First-principles data

compound  space group  case  method  remark  result  lab value
YInSc$_{2}$B$_{2}$N$_{6}$  Cm  -  DFT-PBEsol  doubtful  conduction-band effective mass 0.56 m₀  -
BaSrMnTeO$_{6}$  F$\bar{4}$3m  -  DFT-r2SCAN  not the ground state  magnetization M 0.50 μB/atom  -
IrAsTe  Pmn2$_{1}$  -  PET-OMAD-S (machine-learned potential)  -  bulk modulus B$_{0}$ 136 GPa  -
magnesium tetraphosphide  P2$_{1}$/c  -  PET-MAD-S 1.6 (machine-learned potential)  -  volume 19.8 Å³ per atom  volume = 19.46 Å³/atom (diffraction)
B2 CoGa  Pm$\bar{3}$m  +2% strain along the [001] axis, no transverse cell relaxation  DFT-PBEsol  without LO-TO splitting  highest optical phonon frequency at Γ 235 cm-1  -
rocksalt tin telluride  -  -  MS2  -  volume 30.9 Å³ per atom  volume = 31.11 Å³/atom (diffraction)
Ge$_{5}$C$_{3}$  Cm  (001) biaxial strain, ε = +1%  GFN1-xTB (tight binding)  -  volume 15.6 Å³ per atom  -
Sr$_{3}$S$_{2}$Se  P$\bar{3}$m1  in the Ba$_{3}$S$_{2}$Se lattice  HSE06+BSE  -  index of refraction n at a wavelength of 589 nm accounting for electron-hole attraction 2.468  -
Zr$_{4}$AlC$_{2}$As  P$\bar{6}$m2  -  HSE03  -  volume 16.8 Å³ per atom  -
magnesium gallium selenide  I$\bar{4}$2m  -  PET-OMat-S (machine-learned potential)  -  volume 26.1 Å³ per atom  -
BaVPO6  P312  on the lattice of BaVAsO6  r²SCAN+D3(BJ)  -  lowest optical phonon frequency at Γ (imaginary shown as negative) -138.9 cm-1; average high-frequency dielectric constant 4.345; polarization-averaged long-wavelength refractive index 2.084  -
KAuICl  R3m  -  DFT-PBEsol  -  c$_{44}$ 0.22 GPa  -
epsilon-tantalum nitride  P$\bar{6}$2m  (0001) biaxial strain, ε = -1.6%  PET-OMat-S (machine-learned potential)  -  strain energy per atom 12.24 meV atom⁻¹; average in-plane stress (tensile positive) -10.82 GPa  -
alpha-TiAu  -  -  DFT-r2SCAN  -  basal-plane resistivity due to electron-phonon scattering at 300 K 12.83 uOhm cm; phonon contribution to the c-axis resistivity at 300 K 32.77 uOhm cm; electron-phonon coupling constant λ 0.247; electronic MFP λ$_{e}$ (T = 300 K) 8.944 nm  -
chalcopyrite zinc silicon nitride  -  -  SOGGA  -  conduction-band effective mass 0.37 m₀  -
K$_{2}$PtS$_{2}$ (potassium platinum sulfide)  Immm  +3% biaxial strain parallel to (010), zero out-of-plane strain  WC  -  calculated band-gap energy 1.03 eV  -
HfNbCN  P$\bar{6}$m2  -  PET-MAD-S 1.6 (machine-learned potential)  -  Voigt–Reuss–Hill shear modulus 164.4 GPa; Young's modulus E in the Hill approximation 406.1 GPa; c$_{11}$ 495.2 GPa; c$_{12}$ 151.7 GPa; c$_{13}$ 111.8 GPa; c$_{33}$ 562.8 GPa  -
intermetallic Co$_{2}$AgAl  P3m1  +2% strain along the [1$\bar{1}$00] axis, no transverse cell relaxation  DFT-r2SCAN  -  magnetization M 0.92 μB/atom  -
intermetallic Ti$_{3}$Ru$_{4}$Al  R$\bar{3}$m  -  PET-MAD-S 1.6 (machine-learned potential)  -  volume 14.2 Å³ per atom  -
mercury telluride  P4$_{2}$/mnm  (001) biaxial strain, ε = +1%  PBE0  -  strain energy per atom 1.253 meV atom⁻¹; average in-plane stress (tensile positive) 0.541 GPa  -
YSc$_{3}$Ga$_{2}$N$_{6}$ (yttrium scandium gallium nitride)  P2/m  -  r²SCAN+SOC  -  orientationally averaged effective hole mass (harmonic average) 0.340 m₀  -
SrMoF$_{6}$ (strontium molybdenum fluoride)  I4/m  -  MACE-MPA-0 (machine-learned potential)  doubtful  bulk modulus B$_{0}$ 49 GPa  -
Ca$_{2}$TaN$_{3}$ (calcium tantalum nitride)  C2/c  -  DFT-PBEsol  -  static dielectric constant κ 31.5  -
RbClF$_{2}$  R$\bar{3}$m  in the CsClF$_{2}$ lattice  DFT-r2SCAN  without LO-TO splitting  highest optical phonon frequency at Γ 443 cm-1  -
zinc telluride  R3m  -  DFT-r2SCAN  -  calculated lowest direct bandgap 1.822 eV  ZnTe (F-43m): band gap = 2.26 eV
Zn$_{2}$Sn$_{2}$Se$_{3}$Te  Cm  -  vdW-DF2  doubtful  orientationally averaged effective hole mass (harmonic average) 0.571 m₀  -
Rb$_{3}$NbSeTe$_{3}$  R3m  (0001) biaxial strain, ε = -2.4%  DFT-r2SCAN  -  perpendicular strain ε$_{⊥}$ along the (0001) normal 2.151 %  -
Pb$_{2}$Si (lead silicide)  P3m1  -  DFT-HSE06  -  calculated band-gap energy 0.00 eV  -
intermetallic CaLa$_{2}$CoNi  Pm  -  DFT-r2SCAN  -  volume 26.5 Å³ per atom  -
GaAl3PN2As  Pm  -  DFT-r2SCAN  -  mean separation ⟨d⟩ between nitrogen and its 4 closest neighbors 1.969 angstrom; mean separation ⟨d⟩ between phosphorus and its 4 closest neighbors 2.348 angstrom  -
intermetallic ZrNbWAl$_{9}$  Fmm2  -  DFT-r2SCAN  -  formation energy from the elements -0.39 eV atom⁻¹  -
HfTaW$_{2}$Si$_{2}$ (hafnium tantalum tungsten silicide)  Fmm2  -  DFT-PBEsol  -  D(E) averaged from about 0.2 eV below to about 0.2 eV above E$_{F}$ 0.721 states/eV per atom  -